Q: What does PBEsol give for Sc2In3AlN6 (space group C2/m)?
A: The volume is 11.4 Å³ per atom.

Task: estimate the PET-OMAD-S+D3(BJ) (machine-learned potential) result for LiCuInAlTeS3 (space group P1).
Answer: volume 21.2 Å³ per atom

Q: What does r2SCAN give for ZrCuAl (space group P-6m2)?
A: The volume is 16.9 Å³ per atom.

Q: What does rev-vdW-DF2 give for tetragonal ZrOS (space group P4/nmm)?
A: The volume is 13.8 Å³ per atom.
As measured, ZrOS (P213) has a volume of 15.40 Å³/atom (diffraction).

Q: What does r2SCAN give for FePO (space group P21/c)?
A: The volume is 10.9 Å³ per atom.

Q: What does LDA give for Al3B2P5 (space group R3m)?
A: The volume is 16.5 Å³ per atom.

Q: What does PBEsol give for CaPtZn2 (space group P4/mmm)?
A: The volume is 17.4 Å³ per atom.

Q: What does HISS give for In4Sb3P (space group Cm) (+2% uniaxial strain along [001])?
A: The volume is 32.2 Å³ per atom.

Q: What does HSE06 give for Si3P4 (space group Fd-3m)?
A: The volume is 16.9 Å³ per atom.

Task: estimate the r2SCAN result for Sr3CaH8 (space group I4/mmm).
Answer: volume 15.8 Å³ per atom

Task: estimate the MACE-MPA-0 (machine-learned potential) result for HfZrIn (space group P4/nmm).
Answer: volume 23.3 Å³ per atom

Task: estimate the PBEsol result for VTa2W3 (space group P4/mmm).
Answer: volume 15.8 Å³ per atom

Task: estimate the LDA result for CdZn4Te4S (space group I-4).
Answer: volume 26.4 Å³ per atom

Q: What does TM give for MgHfIrTl (space group F-43m)?
A: The volume is 17.8 Å³ per atom.

Task: estimate the r2SCAN result for CsAgCdO2 (space group C2/m).
Answer: volume 20.7 Å³ per atom

Task: estimate the HSE06 result for SrPb5Si2Cl4 (space group C2/m).
Answer: volume 32.2 Å³ per atom

Q: What does r2SCAN+rVV10 give for 1T-HfS2 (space group P-3m1)?
A: The volume is 22.3 Å³ per atom.

Task: estimate the r2SCAN result for Mg3Au2Zn (space group Cmmm).
Answer: volume 17.4 Å³ per atom

Q: What does PET-MAD-S 1.6 (machine-learned potential) give for zinc blende aluminium arsenide?
A: The volume is 22.9 Å³ per atom.
In the lab, it shows a volume of 22.67 Å³/atom (diffraction).

Q: What does SevenNet-l3i5 (machine-learned potential) give for Na3HgF6 (space group R3)?
A: The volume is 15.0 Å³ per atom.

Task: estimate the r2SCAN result for Hf2ZrTaTi8 (space group C2/m).
Answer: volume 18.6 Å³ per atom

Task: estimate the LDA result for Cu4Pt (space group C2/m).
Answer: volume 11.7 Å³ per atom

Q: What does PET-MAD-S 1.6 (machine-learned potential) give for cristobalite-type aluminium orthophosphate (space group I-4) (uniaxial strain ∥ [100]: +2.25%)?
A: The volume is 15.8 Å³ per atom.
In the lab, unstrained AlPO4 (P3121) shows a volume of 12.89 Å³/atom (diffraction).

Task: estimate the HSE06 result for BaAg2GeSSe3 (space group P1).
Answer: volume 26.5 Å³ per atom